C6H6O2S (P21/c): calculated and measured properties

Volume. Calculations give 10.04 Å³/atom with r2SCAN+rVV10. In the lab it is 11.12 Å³/atom (293 K, diffraction) and 10.35 Å³/atom (100 K, diffraction).